Simulation summary

compound, symmetry, method, remark, highest-frequency Γ mode without LO–TO splitting [cm^-1], experiment
chalcopyrite zinc germanium dinitride, -, DFT (PBEsol), without LO-TO splitting, 743, "ZnGeN2 (Pna21): highest zone-centre phonon = 785.9 cm⁻¹ (single crystal, polarized micro-Raman)"
BaIrP, "Cmce, No. 64", PET-MAD-S 1.6 (machine-learned potential), without LO-TO splitting, 543, -
IrNi3, "P4/mmm, No. 123", PET-OMat-S (machine-learned potential), without LO-TO splitting, 262, -
Hf2Ti2SnS10, C2/m, PET-MAD-S 1.6+D3(BJ) (machine-learned potential), without LO-TO splitting, 366, -
IrCo5Ni, "I4mm, No. 107", DFT (PBEsol), without LO-TO splitting, 264, -
Ca3Mg4Y2, "P-3m1, No. 164", DFT (PBEsol), without LO-TO splitting, 217, -
CaZnAsCl, "R-3m, No. 166", DFT-LDA, without LO-TO splitting, 279, -
HfTi2VSe8, "P2/m, No. 10", rVV10, without LO-TO splitting, 269, -
diyttrium triselenide (Y2Se3), "C2/c, No. 15", DFT (PBEsol), without LO-TO splitting, 228, -
YNi4Sn6, "I-42m, No. 121", DFT (PBEsol), without LO-TO splitting, 240, -
Sc5FeZn4, P4/mmm, SevenNet-l3i5 (machine-learned potential), without LO-TO splitting, 244, -
Ge2Te2S, Cmc21, MACE-MPA-0 (machine-learned potential), without LO-TO splitting, 233, -
Zr6PtPd, "I4/mmm, No. 139", EAM (force field), without LO-TO splitting, 188, -
SrCuGaN, "P4/nmm, No. 129", DFT (PBEsol), without LO-TO splitting, 707, -
yttrium orthotantalate (YTaO4), "I4_1md, No. 109", SevenNet-0 (machine-learned potential), without LO-TO splitting, 777, "YTaO4 (M fergusonite (monoclinic)): highest zone-centre phonon = 825 cm⁻¹ (Raman-active modes only, Raman spectroscopy)"
CsSrBi, "P4/nmm, No. 129", MACE-MPA-0+D3(BJ) (machine-learned potential), without LO-TO splitting, 114, -